At the r²SCAN level, a (110) slab of TiAu2Al intermetallic (Fm-3m, #225) (slab thickness = 6.8 Å) shows a N(E) within ~0.2 eV of E_F of 0.896 states/eV per atom. According to r²SCAN, a V(Sb)⁰ center in Mg3Pd4Sb (magnesium palladium antimonide) (R-3m, #166) (32-atom supercell, elemental reference states) has a formation enthalpy of 2.28 eV. At the HSE06 level, Cu2GaAsSe4 (I-42m) shows a calculated band-gap energy of 0.48 eV. At the MACE-MPA-0 (machine-learned potential) level, CsRbIn2Br4 (C2) (remark: doubtful: it relaxed to a cell whose proportions differ from the given one's by over 8%) shows an isotropic shear modulus μ (Hill approximation) of 3.59 GPa, a VRH Young's modulus of 9.44 GPa, a maximum zone-centre vibrational frequency of the computational cell of 99.16 cm^-1, a mixing energy relative to CsInBr2 and RbInBr2 in the C2/c structure of 4.010 meV per atom, a Voigt-Reuss-Hill Poisson ratio ν_VRH of 0.316 and a longitudinal wave speed c_L in a polycrystal of 1.934 km/s. According to LDA, a sheet of SnSSe (P63mc) (4 layers) has a calculated band-gap energy of 0.19 eV. In the lab, SnSSe (alloy, P-3m1) shows a band gap of 1.59 eV (nanostructure, diffuse reflectance). According to PBEsol+SOC, a V(Pt)⁰ center in ZrPtIn intermetallic (F-43m, #216) (24-atom supercell, elemental reference states) has a formation enthalpy of 3.04 eV. At the PET-OMAD-S (machine-learned potential) level, a (11-20) slab of CsPbTlCl6 (cesium lead thallium chloride) (P312, #149) (slab thickness = 7.2 Å) shows a specific surface energy of 0.08 J/m2. According to HSE06, Ta substituting for Nb (3-fold site) in LiBa5Nb4O15 (R-3m) (1 in 4) (remark: doubtful: it includes the strain energy of another functional's geometry) has a substitution energy of -0.57 eV. According to rVV10, a V(Te)⁰ center (site 4 of 7) in Zr3HfSeTe7 (Pm, #6) (24-atom supercell) has a N(E) within ~0.4 eV of E_F of 0.483 states/eV per atom. At the r2SCAN+rVV10 level, a (010) slab of Y2FeC2 (yttrium iron carbide) (C2/m, #12) (slab thickness = 10.0 Å) shows a net magnetic moment μ of 0.49 μ_B/atom. At the HSE06 level, a Pt(Au) center in LaAuS2 (lanthanum gold sulfide) (R-3m, #166) (1 out of 7) shows a calculated occupied-unoccupied gap of 1.551 eV, a net spin magnetic moment per cell of 1 μ_B and a maximum atom-resolved spin moment of 0.567 μ_B. According to HSE06, IrCo5Ni intermetallic (I4mm, #107) has a calculated band-gap energy of 0.00 eV. At the HISS+SOC level, Zn2Cd2Se3Te (R3m, #160) shows a calculated band-gap energy of 1.36 eV. At the HSE06 level, a (0001) slab of Co4Ni3 intermetallic (P6_3/m, #176) (slab thickness = 5.9 Å) shows a N(E) within ~0.2 eV of E_F of 0.202 states/eV per atom, a spin polarisation of the electronic states near the Fermi level of 48.91 % and a maximum atom-resolved spin moment of 2.219 μ_B. At the r²SCAN level, a (110) slab of Sn2Pb3S3Se2 (I4mm, #107) (slab thickness = 5.9 Å) shows a calculated band-gap energy of 1.76 eV. According to MACE-MPA-0 (machine-learned potential), a neutral Xe interstitial in BaOs4Sb12 (Im-3) (34-atom cell, from the pure elements) (remark: doubtful: the cell, or its vacuum, may be too small for this result) has a formation enthalpy of 3.33 eV.